First-principles data

PBEsol+DMFT gives Sr2IrRuFe2Ge4 (C222) a maximum long-time d-shell magnetic moment in the paramagnetic phase of 1.539 μB, a largest instantaneous d-shell magnetic moment of 2.190 μB and a QP mass enhancement of 2.747.
rev-vdW-DF2 gives PdSrSb (P6̄m2) a lowest ω_opt(Γ) (< 0 if imaginary) of 75.71 1/cm.
LDA (VWN) gives ZnCoV₄ (P4/mmm) a density of states within about 0.2 eV of the Fermi energy of 1.185 states/eV per atom.
DFT (PBEsol) gives GaAl₂In₃Sb₆ (P31m) a mean atomic volume of 31.7 Å³/atom.
DFT (PBEsol) predicts that MgMnPt2 (Pmmm) (+1.5% uniaxial strain along [110]) has a density of states within about 0.4 eV of the Fermi energy of 0.384 states/eV per atom, a maximum phonon frequency at Γ (simulation cell) of 309.9 1/cm, a maximum atom-resolved spin moment of 3.875 μB, a strain energy of 1.447 meV atom⁻¹ and a uniaxial tensile stress (negative in compression) of 1.890 GPa.
DFT (PBEsol) predicts that NiCoTe₂O₂ (P4mm) (under biaxial strain of -2.4% in the (001) plane) has an a of 3.606 Å, a cell parameter along the c axis of 7.860 Å, a density ρ of 6.577 g/cm^3, an average nearest-neighbor distance ⟨dNN⟩ of 2.064 Å, a shortest bond length from Ni to its first coordination sphere of 1.883 Å and a longest Ni bond length in the first coordination shell of 1.883 Å.
DFT (PBEsol) gives Sc₃LaS₄ (Pm3̄m) a calculated band gap Eg of 0.00 eV.
r2SCAN+D3(BJ) predicts that Sn₂CdBeP₄ (I4̄) (remark: doubtful) has a mean electronic dielectric constant ε∞ of 10.27 and a n∞ (orientational average) of 3.205.
PET-OMat-S (machine-learned potential) gives GaIn₄AsSb₄ (Imm2) a mean atomic volume of 33.8 Å³/atom.
r2SCAN meta-GGA predicts that Mg2LiInSe4 (Cm) has a lowest ω_opt(Γ) (< 0 if imaginary) of 49.61 1/cm, a mean electronic dielectric constant ε∞ of 4.836 and a n∞ (orientational average) of 2.199.
r2SCAN meta-GGA gives GaYCaSi (Amm2) a density ρ of 3.978 g/cm^3, an average nearest-neighbor distance ⟨dNN⟩ of 2.795 Å, an a of 3.995 Å, a unit cell dimension b of 4.397 Å, a cell parameter along the c axis of 10.78 Å and a mean distance d_avg of the 7 nearest atoms from the Y site of 3.086 Å.
DFT (PBEsol) gives SnPtSr (P4/nmm) a mean atomic volume of 26.2 Å³/atom. Experimentally, SnPtSr (Pnma) has a volume of 23.97 Å³/atom (diffraction).
DFT-LDA predicts that TiTaNb (I4mm) has an in-plane ρ0 × λ (⊥ c) of 4.131 10⁻¹⁶ Ω m² and a ρλ figure of merit for c-axis transport of 6.662 10⁻¹⁶ Ω m².
r2SCAN meta-GGA predicts that Cd₃STe₂ (P3m1) has a density ρ of 5.439 g/cm^3, an average nearest-neighbor distance ⟨dNN⟩ of 2.690 Å, an a of 4.476 Å, a cell parameter along the c axis of 10.99 Å and a mean distance d_avg of the 4 nearest atoms from the Cd site of 2.748 Å.
vdW-DF gives LaMg2Si2 (I4/mmm) an E_form of -0.45 eV per atom.
rVV10 predicts that ScSbSe₃ (P2₁/m) has a harmonic average of the effective mass of holes over crystal directions of 0.545 mₑ, a Voigt–Reuss–Hill shear modulus of 15.46 GPa, a Hill-averaged Young's modulus of 40.34 GPa and a VRH Poisson's ratio of 0.305.
r2SCAN meta-GGA gives L10 MnPd (P4/mmm) (+1% uniaxial strain along [001]) an a of 2.879 Å, a cell parameter along the c axis of 3.594 Å, a density ρ of 8.994 g/cm^3, an average nearest-neighbor distance ⟨dNN⟩ of 2.715 Å, a shortest bond length from Pd to its first coordination sphere of 2.715 Å and a longest Pd bond length in the first coordination shell of 2.879 Å. As measured, unstrained MnPd (P4/mmm) has a = 2.877, c = 3.585 Å (diffraction).
DFT (PBEsol) gives Zn₃Sr₂ (P3̄m1) an elastic modulus C33 of 43.56 GPa, an elastic modulus C44 of 6.86 GPa, an intraband plasma frequency ωp (isotropic average) of 4.449 eV, a ħω_p,ab of 4.941 eV, a ρ0λ averaged over transport directions of 15.23 10⁻¹⁶ Ω m² and an in-plane ρ0 × λ (⊥ c) of 12.78 10⁻¹⁶ Ω m².
HSE03 predicts that Mn6GaSn2Si3 (Cmmm) (at 16 GPa) (remark: doubtful: the cell isn't fully relaxed) has a calculated band gap Eg of 0.00 eV.
HSE06 hybrid DFT gives NbNi4 (I4/m) a bulk modulus B of 222 GPa.
DD-RSH-CAM+SOC gives Ba₃P₂O₂Se₆ (P3̄m1) (under biaxial strain of -1.5% in the (0001) plane) a calculated smallest direct gap of 2.510 eV.
rMS-RPBEl predicts that MnCu (P4/mmm) has a net magnetic moment μ of 0.00 μ_B/atom.
HSE06 hybrid DFT predicts that MgCaSrPSb (Cmc2₁) has a Debye temperature (elastic) of 300.6 K.
PET-OMAD-S (machine-learned potential) gives Ga₆P₃AsSb₂ (P3m1) an E_form of -0.24 eV per atom.